compound; space group; case; functional; remark; cell volume per atom [Å³/atom]; measured
Ca₂ScNbO₆; Fm3̄m; -; GGA-PBEsol; -; 12.7; -
CaYAu₂Zn₂; C2/m; -; PET-MAD-S 1.6 (machine-learned potential); -; 21.2; -
In₂GaAlSb₂As₂; P1; -; r²SCAN; -; 28.6; -
Li₄Cl₃Br; Pm3̄m; -; GGA-PBEsol; -; 17.2; -
YLuCu₂Te₄; P2/m; -; r²SCAN; -; 27.8; -
ScInAl₂N₄; C2/m; -; HSE; -; 10.0; -
ZrWTi₂Si₄; Pm; -; r²SCAN; -; 15.2; -
CaV₂O₆; C2/m; uniaxial strain ε = +0.5% along [001]; GGA-PBEsol; doubtful: two programs disagree under PBEsol; 15.0; -
RbIBr₂; R3̄m; -; GGA-PBEsol; -; 53.1; -
CuAl2-type Ta₂Ni; -; -; GGA-PBEsol; -; 15.2; volume = 15.55 Å³/atom (diffraction)
HfSTe; P6₃mc; -; rVV10; -; 27.2; -
ScZrSi₂P₂; P4mm; -; r²SCAN; -; 17.3; -
MnHgSeTe; P3m1; -; r²SCAN; not the ground state; 30.5; -
MgPb₂Zn₂Se₅; I4̄m2; -; HISS; -; 29.1; -
MgZrTiO₅; Cmc2₁; -; rigid-ion Morse (force field); -; 12.7; -
MgZnHf₄In₆; C2/m; -; r²SCAN; -; 20.8; -
NiSnF₆; R3̄; -; PBEsol+U; -; 12.6; volume = 13.18 Å³/atom (diffraction)
Rb₂PoCl₆; I4/m; -; optB86b-vdW; -; 30.2; -
Ta₄ZnAlN₂; P6̄m2; -; r²SCAN; -; 13.7; -
Ca2Au; Cmce; +0.5% uniaxial strain along [100]; GGA-PBEsol; -; 32.6; -
Nb₄Pd; C2/m; -; r²SCAN; -; 17.3; -
NiPtCu₈; P4/m; +0.8% isotropic strain within the (001) plane; PET-MAD-S 1.6 (machine-learned potential); -; 11.9; -
SnGeSeTe; P4mm; under 3 GPa pressure; GGA-PBEsol; -; 25.5; -
IrRh2Al3; Cmmm; -; PET-OMat-S (machine-learned potential); -; 13.6; -